Computed values

formula; space group; system; lab value; theory; calculated band gap [eV]
YAlO3; R-3c; -; -; PBE0@PBE; 7.77
Hg2MgZn3Se6; P1; -; -; RPBE; 0.60
Zr; Fm-3m; -; Zr (P63/mmc): band gap = 0 eV (a metal, no gap); DFT (PBE); 0.00
tetragonal gamma-LiAlO2; -; (0 0 1)-oriented surface, film 14.1 angstroms in thickness; -; RPBE; 4.06